Simulation summary

* AgAuBr₂CuI₂ (C2, #5), 1/1 superlattice: DFT-PBEsol formation energy from the elements -0.3 eV per atom
* BaPRb (F4̄3m, #216): AFQMC cohesion energy 2.814 eV per atom
* L10 NiPt: mBEEF average DOS within approximately ±0.4 eV of the Fermi level 0.942 states/eV per atom, near-E_F spin polarization -50.13 %, largest local magnetic moment (spin contribution) 0.966 μB; vs lab value: Ni0.5Pt0.5 (alloy, Fm-3m): ordered moment 0.28 μB (for Ni, magnetic diffuse neutron scattering)
* Ga₂SSe₂ (I4₁md, #109): DFT-PBEsol transverse sound velocity v_t of the polycrystalline aggregate 1.611 km s⁻¹, Θ_D (elastic) 178.5 K
* B₂TiV (P2₁/m, #11), 4/4 superlattice: DFT (LDA) (remark: doubtful: it includes the strain energy of another functional's geometry) formation energy from the elements -0.9 eV per atom
* Co₆FeGa₄Mn (Cmmm, #65), 1/1 superlattice: DFT (LDA) calculated band gap 0.0 eV
* Fe2Pd4CuAg (P4/mmm), 1 + 1 superlattice: MACE-MPA-0 (machine-learned potential) elastic stiffness c44 74.12 GPa, ν_VRH 0.339, longitudinal wave velocity of the polycrystalline aggregate 4.591 km s⁻¹, transverse sound velocity v_t of the polycrystalline aggregate 2.267 km s⁻¹, Θ_D (elastic) 309.9 K
* CaGa₃Li (I4̄m2, #119): DFT (r2SCAN) formation energy from the elements -0.5 eV per atom
* Mo₂Se₄Te₄TiV (P3m1, #156), 2/2 superlattice: rev-vdW-DF2 formation energy from the elements -0.6 eV per atom
* AlCdPd₂ (Fm3̄m, #225): PET-MAD-S 1.6 (machine-learned potential) formation energy from the elements -0.6 eV per atom
* ZrGe2 (Fddd): DFT (LDA) average DOS within approximately ±0.4 eV of the Fermi level 0.367 states/eV per atom
* CdHgMg4S2Te3Se (Cm), 2 + 2 superlattice: optB88-vdW CBM effective mass 0.12 m_e
* BaAg2 (P6/mmm): AM05 R(589 nm) 61.36 %, index of refraction at 589 nm 1.600, extinction coefficient κ (λ = 589 nm) 3.131, index of refraction at 193 nm 0.925, extinction coefficient κ (λ = 193 nm) 1.326
* BiLaLiNaSe₄ (Pm, #6), 2/2 superlattice: PET-OMat-S (machine-learned potential) formation energy from the elements -1.2 eV per atom
* CoCu₃ (I4/mmm, #139): DFT-PBEsol total magnetic moment per atom 0.3 μB/atom
* cubic LaAlO3 (Pm-3m): DFT (r2SCAN) (remark: doubtful) direction-averaged hole mass m_h (harmonic mean) 0.908 m_e